PBEsol gives V8N (vanadium nitride) (P42/mnm) a N(E) within ~0.4 eV of EF of 1.029 states/eV per atom, a shear modulus (VRH average) of 71.03 GPa, a VRH Young's modulus of 192.2 GPa, an elastic constant C11 of 309.6 GPa, an elastic constant C12 of 187.2 GPa and an elastic constant C13 of 154.1 GPa. r²SCAN gives Ta2TiNb12 (I4/m) (-1.5% uniaxial strain along [001]) a N(E) within ~0.4 eV of EF of 1.379 states/eV per atom, an energy relative to the unstrained structure of 1.844 meV atom⁻¹ and a uniaxial stress (+ tensile, − compressive) of -2.253 GPa. PBEsol gives Pt10AlGaAs2 (platinum aluminum gallium arsenide) (I4/mmm) a N(E) within ~0.4 eV of EF of 0.224 states/eV per atom, a shear modulus (VRH average) of 72.94 GPa, a VRH Young's modulus of 197.6 GPa, an elastic constant C11 of 365.8 GPa, an elastic constant C12 of 133.2 GPa and an elastic constant C13 of 189.3 GPa. r²SCAN predicts that the Cr-Mg-Ga compound Cr4MgGa (P4/nmm) (remark: not the ground state; doubtful: the cells may be in different spin or electronic states, so their differences needn't come from the stated change) has a N(E) within ~0.4 eV of EF of 0.435 states/eV per atom, a shear modulus (VRH average) of 84.05 GPa, a VRH Young's modulus of 199.2 GPa, an elastic constant C11 of 230.1 GPa, an elastic constant C12 of 66.17 GPa and an elastic constant C13 of 61.53 GPa. PBEsol gives Hf10Al6N (hafnium aluminum nitride) (P-31m) a N(E) within ~0.4 eV of EF of 0.790 states/eV per atom. WC predicts that Zr2TiCo2Si3 (zirconium titanium cobalt silicide) (Cmc21) (+2% biaxial strain in the (001) plane) has a N(E) within ~0.4 eV of EF of 0.804 states/eV per atom. PBEsol+SOC predicts that Pb3RuFe2O9 (lead ruthenium iron oxide) (P4/mmm) has a N(E) within ~0.4 eV of EF of 0.446 states/eV per atom, a highest spin magnetic moment among all atomic sites of 2.808 μ_B and a largest absolute orbital contribution to an atom's magnetic moment of 0.033 μ_B. WC gives pyrite-type iridium(IV) oxide (at 20 GPa) a N(E) within ~0.4 eV of EF of 0.594 states/eV per atom. MS1 predicts that the Ni-Zn compound Ni7Zn3 (C2/m) (no spin) has a N(E) within ~0.4 eV of EF of 0.959 states/eV per atom. r²SCAN gives PbCd2Te3 (lead cadmium telluride) (C2/c) a N(E) within ~0.4 eV of EF of 0.143 states/eV per atom. PBEsol predicts that the Fe-Ni-Co compound FeNiCo16 (C2/m) has a N(E) within ~0.4 eV of EF of 1.124 states/eV per atom, a spin polarization near the Fermi level of -57.16 % and a highest spin magnetic moment among all atomic sites of 2.544 μ_B. HSE06 gives CaLa3Ni2Si2 (calcium lanthanum nickel silicide) (P1) a N(E) within ~0.4 eV of EF of 0.546 states/eV per atom. vdW-DF2 gives cupric molybdate (CuMoO4) (P4/nbm) a N(E) within ~0.4 eV of EF of 0.920 states/eV per atom and a highest spin magnetic moment among all atomic sites of 0.001 μ_B. PBEsol predicts that Pd2Ni12CuAg (Cmmm) (remark: doubtful: two programs disagree under PBEsol) has a N(E) within ~0.4 eV of EF of 1.454 states/eV per atom. HSE06 predicts that Mn5B6 (manganese boride) (Cmmm) (spins ferromagnetic) has a N(E) within ~0.4 eV of EF of 0.240 states/eV per atom, a spin polarization near the Fermi level of -9.54 % and a highest spin magnetic moment among all atomic sites of 3.398 μ_B. r2SCAN-L gives Au2BeGeSe4 (Ama2) a N(E) within ~0.4 eV of EF of 0.398 states/eV per atom. r²SCAN predicts that Ti2NbCo4Ge4 (Immm) has a N(E) within ~0.4 eV of EF of 0.676 states/eV per atom. AM05 gives the Rh-Co-Ni-Al compound Rh6CoNiAl8 (I4/mmm) (+3% biaxial strain in the (001) plane) a N(E) within ~0.4 eV of EF of 0.399 states/eV per atom. rev-vdW-DF2 gives TaCuTe5 (tantalum copper telluride) (Cmcm) (remark: doubtful) a N(E) within ~0.4 eV of EF of 0.416 states/eV per atom. HSE06 gives the Mn-Fe-Co-Ni compound MnFe8Co2Ni (Pmm2) (on the lattice of MnFe8Pt2Ni) (remark: doubtful: the cell isn't fully relaxed) a N(E) within ~0.4 eV of EF of 0.360 states/eV per atom, a spin polarization near the Fermi level of -34.09 % and a highest spin magnetic moment among all atomic sites of 3.938 μ_B. HSE06 predicts that Sr4Pd8Bi3Sb (strontium palladium bismuth antimonide) (Fmm2) (-1.5% biaxial strain in the (010) plane) has a N(E) within ~0.4 eV of EF of 0.327 states/eV per atom, an energy relative to the unstrained structure of 3.637 meV atom⁻¹ and a mean in-plane stress (negative in compression) of -1.552 GPa. HSE06 predicts that the Sc-Rh-Ga compound ScRhGa (Pnma) has a N(E) within ~0.4 eV of EF of 0.492 states/eV per atom. rev-vdW-DF2 gives Zr2V2PtSe10 (zirconium vanadium platinum selenide) (P3m1) (on the lattice of Zr2Sn2PtSe10) a N(E) within ~0.4 eV of EF of 0.509 states/eV per atom, a spin polarization near the Fermi level of 68.09 % and a highest spin magnetic moment among all atomic sites of 1.470 μ_B. HSE06 gives Ge3Sn8C (P3m1) (-3% biaxial strain in the (0001) plane) a N(E) within ~0.4 eV of EF of 0.120 states/eV per atom. mBEEF predicts that Mn2LaGeSi (I4mm) (spins ferromagnetic) has a N(E) within ~0.4 eV of EF of 0.803 states/eV per atom, a spin polarization near the Fermi level of -9.34 % and a highest spin magnetic moment among all atomic sites of 3.196 μ_B. r²SCAN gives La6GdSe8 (Fm-3m) (-1.2% biaxial strain in the (001) plane) a N(E) within ~0.4 eV of EF of 0.554 states/eV per atom, a highest spin magnetic moment among all atomic sites of 7.095 μ_B, an energy relative to the unstrained structure of 4.409 meV atom⁻¹ and a mean in-plane stress (negative in compression) of -2.066 GPa. PBEsol predicts that TaNb3Co4P4 (tantalum niobium cobalt phosphide) (Pm) (+4.5% shear strain between [100] and [001]) (remark: doubtful: the average over energy may be far from the value at the Fermi level itself, and can even change the other way) has a N(E) within ~0.4 eV of EF of 0.697 states/eV per atom. PBEsol gives FeCuSr2O3Se (P4/nmm) a N(E) within ~0.4 eV of EF of 0.390 states/eV per atom, a spin polarization near the Fermi level of -63.48 % and a highest spin magnetic moment among all atomic sites of 3.402 μ_B. As measured, FeCuSr2O3Se (P4/nmm) has an ordered moment of 4.07 μB (for Fe, 1.5 K, neutron powder diffraction). PBEsol gives Al5HfN6 (aluminum hafnium nitride) (C2/m) a N(E) within ~0.4 eV of EF of 0.185 states/eV per atom. r²SCAN gives AgAu7CuSn2 (Cm) (-0.75% uniaxial strain along [100]) a N(E) within ~0.4 eV of EF of 0.303 states/eV per atom, an energy relative to the unstrained structure of 0.072 meV atom⁻¹ and a uniaxial stress (+ tensile, − compressive) of -0.251 GPa. r²SCAN gives VW4C3 (vanadium tungsten carbide) (I4/mcm) a N(E) within ~0.4 eV of EF of 0.444 states/eV per atom. HSE06 predicts that the Mg-Pt-Ni compound MgPt2Ni (P4/mmm) (spins ferromagnetic) has a N(E) within ~0.4 eV of EF of 0.309 states/eV per atom, a spin polarization near the Fermi level of -38.83 % and a highest spin magnetic moment among all atomic sites of 1.265 μ_B.